DFT results

CuAlSe2 (space group P42/m), Zn substituting for Cu, 1 in 8 | HSE06 hybrid DFT (remark: doubtful: the cell's symmetry or starting geometry may have kept it from a lower structure) | theoretical widest gap near the Fermi level: 2.044 eV | theoretical gap between filled and empty levels: 0.945 eV [measured: undoped CuAlSe2 (I-42d): band gap 2.67 eV (295 K)]
In7AsSb6 (space group Cm), Sn substituting for In (site 7 of 7), 1 in 21 | r2SCAN meta-GGA | lattice constant a: 7.986 Å | lattice constant b: 4.608 Å | lattice constant c: 26.39 Å | mean distance from the doped site to its 4 nearest neighbours: 2.807 Å | change in volume per atom: 0.698 %
1T-titanium(IV) selenide, substitutional hafnium impurity at the titanium site (Hf(Ti)), 1 in 9 | TASK | density of states within about 0.4 eV of the Fermi level: 0.200 states/eV per atom
(100)-oriented GaIn₅P₆ surface (space group C2), 18.5 Å film | MS0 | ionization potential: 5.37 eV
V15Al (space group Pm-3m) | HSE06 hybrid DFT | density of states within about 0.4 eV of the Fermi level: 1.044 states/eV per atom
Mo3S2SeTe3 (space group Cm), sheet, 2 layers | DFT-LDA | theoretical band gap: 0.69 eV
CsCl-type nickel monoaluminide | HISS | density of states within about 0.4 eV of the Fermi level: 0.267 states/eV per atom
Hg₂Pd₂La (space group Fmmm) | r2SCAN meta-GGA | bulk modulus: 89 GPa